Crystal & Symmetry & Case & observed & Method & Remark & Result \\
\hline
hexagonal holmium(III) hydroxide & - & - & - & DFT (r2SCAN) & - & conduction-band Fröhlich electron–phonon coupling constant 2.88; electron-polaron binding energy E$_{b}$ 185 meV; polaron effective mass m*$_{p}$ (electron) 1.0 m0; hole polaron coupling constant (Froehlich alpha) 4.25; hole polaron binding energy 275 meV; mean longitudinal optical phonon energy 62 meV \\
Sr$_{4}$AsPBr$_{2}$ & P2/m & - & - & r2SCAN+rVV10 & - & mean Sr on-site force constant 74 N/m; mean As on-site force constant 98 N/m; mean P on-site force constant 94 N/m; mean Br on-site force constant 31 N/m \\
ScCu$_{2}$YO$_{4}$ & P$\bar{3}$m1 & - & - & hybrid DFT (HSE06) & - & electronic contribution to the dielectric constant 4.38; refraction index 2.09; birefringence 0.155; sub-gap reflectivity R 0.125; electronic polarizability 14.2 Å³ per formula unit \\
YRhB4 & Pbam & - & - & DFT (PBEsol) & - & energy below which phonons contribute half of the electrical resistivity at 77 K 22 meV \\
ScCuSrTeSe$_{2}$ & Cmcm & - & - & r2SCAN+rVV10 & without LO-TO splitting & top zone-centre optical mode 248 cm^-1 \\
TiHf$_{2}$O$_{6}$ & P4$_{2}$/mnm & valence-band holes & - & HSE06 + spin-orbit coupling & - & thermopower at 900 K for a doping level of 1e+18 cm⁻³ 722 uV/K; thermopower at 900 K for a doping level of 1e+19 cm⁻³ 523 uV/K; thermopower at 900 K for a doping level of 1e+20 cm⁻³ 327 uV/K; thermopower at 900 K for a doping level of 1e+21 cm⁻³ 148 uV/K \\
rhombohedral nickel subsulphide & - & - & highest zone-centre phonon = 351 cm⁻¹ (Raman) & DFT (r2SCAN) & without LO-TO splitting & top zone-centre optical mode 357 cm^-1 \\
Sr3TbRhO6 & R-3c & at 600 K & - & DFT (r2SCAN) & - & frequency at which the normalised accumulated lattice thermal conductivity reaches 50% 66 cm^-1; frequency at which the normalised accumulated lattice thermal conductivity reaches 90% 178 cm^-1 \\
CsGeI3 & R3m & - & - & r2SCAN+rVV10 & - & computed E$_{g}$ of the non-polar reference phase 0.45 eV \\
EuCoOS & P63mc & - & - & DFT (r2SCAN) & - & u$_{rms}$ of S along c at 298 K 0.094 Å; square root of the mean-square displacement (MSD) of S along an axis normal to c at 298 K 0.083 Å \\
W$_{2}$UNa$_{2}$O$_{10}$ & P$\bar{1}$ & valence-band holes & - & r2SCAN + spin-orbit coupling & - & peak thermoelectric power factor per relaxation time at 300 K 6.0 ×10¹⁰ W/(m K² s); peak thermoelectric power factor per relaxation time at 600 K 8.7 ×10¹⁰ W/(m K² s); peak thermoelectric power factor per relaxation time at 900 K 9.2 ×10¹⁰ W/(m K² s) \\
Ba$_{2}$Sb & I4/mmm & - & - & DFT (r2SCAN) & - & dimensionless electron–phonon coupling (EPC) strength λ 0.37; relative contribution of the three lowest phonon branches to λ 42 %; superconducting T$_{c}$ 0.00 K; anisotropic superconducting transition temperature 0.21 K; Sommerfeld constant γ including the electron-phonon factor (1 + λ) 4.2 mJ/(K² mol of formula units); density of states at the Fermi level for both spins 0.43 per eV per atom \\